First-principles data

When Cr$_{2}$O$_{12}$S$_{3}$ (R-3, rhombohedral) is calculated with BEEF-vdW, the theoretical least direct gap is 1.93 eV.

We ran DD-RSH-CAM with spin-orbit coupling on K2ReH9 (P-62m) (on the r2SCAN structure) and found that its theoretical least direct gap is 8.36 eV.

When InKO$_{6}$Te$_{2}$ (Pnma, orthorhombic) is calculated with PBE0, the theoretical least direct gap is 5.01 eV.

Experimentally, NbO4Sb (Pna21) has a band gap of 3.1 eV (powder). When stibiocolumbite (NbO$_{4}$Sb) is calculated with PBE0, the theoretical least direct gap is 4.63 eV.

In the lab, CsAuI3 (I4/mmm) shows a band gap of 1.31 eV. We ran G0W0 from r2SCAN on tetragonal CsAuI3 perovskite (I4/mmm) (on the r2SCAN+rVV10 structure) and found that its theoretical least direct gap is 0.91 eV.

When monoclinic B$_{2}$S$_{3}$ (P2$_{1}$/c, monoclinic) is calculated with revTPSS (remark: it relaxed far from the starting structure), the theoretical least direct gap is 2.88 eV.

In experiments on OZn (P63mc), the band gap is 3.4 eV. We ran PBE0 on wurtzite OZn (single point on the r2SCAN geometry) and found that its theoretical least direct gap is 3.21 eV.

When K$_{2}$S$_{5}$Sn$_{2}$ (C2/c, monoclinic) is calculated with rVV10, the theoretical least direct gap is 1.46 eV.

When BaIn$_{2}$La$_{2}$S$_{7}$ (Pbam, orthorhombic) (single point on the r2SCAN geometry) is calculated with B3LYP, the theoretical least direct gap is 2.59 eV.

When AuCdCsS$_{2}$ (Cmme, orthorhombic) is calculated with revTPSS, the theoretical least direct gap is 2.41 eV.

As measured, F2Mn (P42/mnm) has a band gap of 9.0 eV (rutile). When rutile-type F$_{2}$Mn is calculated with vdW-DF-cx, the theoretical least direct gap is 2.40 eV.

We ran vdW-DF2 on OsSb$_{2}$ (Pnnm, orthorhombic) and found that its theoretical least direct gap is 0.56 eV.

We ran HSE06+D3 on CdCuO$_{6}$Se$_{2}$ (P2$_{1}$/c, monoclinic) and found that its theoretical least direct gap is 3.94 eV.

We ran PBE0 on KO$_{6}$Te$_{2}$Y (Pnma, orthorhombic) (single point on the r2SCAN geometry) and found that its theoretical least direct gap is 4.97 eV.

We ran QSGW on AsI$_{3}$ (R-3, rhombohedral) (r2SCAN+rVV10 optimized structure) and found that its theoretical least direct gap is 3.53 eV.

Measurements on BaZrO3 (Pm-3m) find a smallest direct gap of 4.89 eV (cubic perovskite, UV-visible transmittance). We ran HISS on cubic BaZrO3 (Pm-3m) (on the r2SCAN structure) and found that its theoretical least direct gap is 5.82 eV.

When Mg2SiO4 (Pnma) is measured, the band gap is 8.8 eV (forsterite, olivine, approximate). We ran DD-RSH-CAM on forsterite (Mg2SiO4) (Pnma) (on the r2SCAN structure) and found that its theoretical least direct gap is 9.11 eV.

When Ca3Al2Si3O12 (Ia-3d) is calculated with r2SCAN0, the theoretical least direct gap is 8.34 eV.

When inverse spinel In$_{2}$MgS$_{4}$ (Imma, orthorhombic) (single point on the r2SCAN geometry) is calculated with evGW0, the theoretical least direct gap is 2.42 eV.

In the lab, PbBr2 (Pnma) shows an optical gap of 3.97 eV (8 K, polarized reflectance). We ran DD-RSH-CAM with spin-orbit coupling on cotunnite-type PbBr2 (Pnma) (on the r2SCAN+rVV10 structure) and found that its theoretical least direct gap is 4.14 eV.

In experiments on Cs2CdGe3Se8 (P212121), the band gap is 2.49 eV (orthorhombic). We ran r2SCANh on Cs2CdGe3Se8 (P212121) (on the r2SCAN+rVV10 structure) and found that its theoretical least direct gap is 2.44 eV.

Experiment gives Li(H2SeO3)(HSeO3) (Pc) an optical gap of 4.9 eV (single crystal, 293 K, optical absorption edge). We ran G0W0 from HSE06 on Li(H2SeO3)(HSeO3) (Pc) (on the r2SCAN structure) and found that its theoretical least direct gap is 7.78 eV.

When F$_{2}$S$_{3}$SnSr$_{2}$ (Pnma, orthorhombic) (single point on the r2SCAN geometry) is calculated with B3LYP, the theoretical least direct gap is 3.52 eV.

When rutile O$_{2}$Ru is calculated with HSEsol, the theoretical least direct gap is 0.40 eV.